[PET-OMat-S (machine-learned potential)] Cu₂SrO₃ [No. 59], -2% [001] uniaxial strain: volume per atom = 13.4 Å^3/atom
[DFT-PBEsol] SnCuPd₂ [No. 123], at 6 GPa: volume per atom = 14.6 Å^3/atom
[DFT-r2SCAN] UNa₂F₈ [No. 139]: volume per atom = 14.4 Å^3/atom
[DFT-r2SCAN] CuLa₃ [No. 123]: volume per atom = 30.7 Å^3/atom
[vdW-DF2] FeS [P63/mmc]: volume per atom = 13.7 Å^3/atom [measured: FeS (P-62c): volume 15.11 Å³/atom (diffraction)]
[DFT-r2SCAN] AgCo₃Ir [No. 160]: volume per atom = 13.1 Å^3/atom
[r²SCAN+rVV10] PbSnSe2 [P21/m]: volume per atom = 27.6 Å^3/atom
[HISS] Au₂La₃ [No. 139]: volume per atom = 30.5 Å^3/atom